KCr3O8 in C2/m (+2% uniaxial strain along [001], other dimensions held) was studied in GGA-PBEsol, where its max. atomic spin moment ms equals 2.402 μB, its strain energy Es equals 0.425 meV per atom and its uniaxial stress σ (positive in tension) equals 0.756 GPa. Within r²SCAN, a 2D form of BiSbSeTe₂ is found to have an IP of 5.33 eV. Within GGA-PBEsol, WTe₂ in Pa-3 is found to have a density of states within about 0.4 eV of the Fermi energy of 1.254 states/eV per atom. Hg₃Cd₃STe₅ in Pmmm was studied in rVV10, where its density of states within about 0.4 eV of the Fermi energy equals 0.387 states/eV per atom. Y₃CCl₅ in P-62m was studied in GGA-PBE, where its calculated lowest direct bandgap equals 1.055 eV. Within PBEsol+D3, 1T-SnSe2 in P-3m1 (+1.8% shear strain between [1-100] and [0001]) (remark: doubtful: the gap is so narrow that the bands may be inverted) is found to have a CBM effective mass of 0.23 m0. Measurements on unstrained SnSe2 (trigonal, P-3m1) find an electron mass of 2.9 m_e (density-of-states). Within GW (G₀W₀@PBE), α-WO₃ in P4/nmm is found to have a calculated energy gap of 1.12 eV. As measured, WO3 (P21/c) has a band gap of 2.75 eV (crystalline). Y₂Si₂O₇ in P2₁/m (-2% [100] uniaxial strain) was studied in GGA-PBEsol, where its lattice parameter along the a axis equals 4.932 Å, its cell length b equals 8.107 Å, its cell parameter along the c axis equals 7.344 Å, its ρ_calc equals 4.132 g/cm3, its mean nearest-neighbour distance equals 1.729 Å and its minimum distance from O to its nearest neighbors equals 1.610 Å. Experimentally, Y2Si2O7 (P21/m) has a = 5.036, b = 8.065, c = 7.327 Å (single crystal, single-crystal X-ray diffraction, on the paper's own axes). Experimentally, unstrained Y2Si2O7 (keiviite, monoclinic, thortveitite group, C2/m) has a density of 4.05 g/cm³. Within GGA-PBE, Ba₂SnTiO₆ in P4/mmm (+1% [100] uniaxial strain) is found to have an average volume per atom of 14.0 Å³/atom. Ba₂HfPbO₆ in P4/mmm (-0.75% biaxial strain parallel to (001)) was studied in GGA-PBEsol, where its lattice parameter along the a axis equals 4.179 Å, its cell parameter along the c axis equals 8.438 Å, its ρ_calc equals 8.522 g/cm3, its mean nearest-neighbour distance equals 2.248 Å, its minimum distance from Ba to its nearest neighbors equals 2.950 Å and its longest center-to-vertex distance in the Ba coordination polyhedron equals 2.988 Å. In₂SbBi in P4mm (at 6 GPa) was studied in PBE+D3(BJ), where its lattice parameter along the a axis equals 4.809 Å, its cell parameter along the c axis equals 4.404 Å, its ρ_calc equals 9.136 g/cm3, its mean nearest-neighbour distance equals 3.028 Å, its minimum distance from Bi to its nearest neighbors equals 3.062 Å and its longest center-to-vertex distance in the Bi coordination polyhedron equals 3.062 Å. Mg₂HgZn₃Te₆ in P3m1 was studied in GLLB-SC, where its calculated lowest direct bandgap equals 1.161 eV.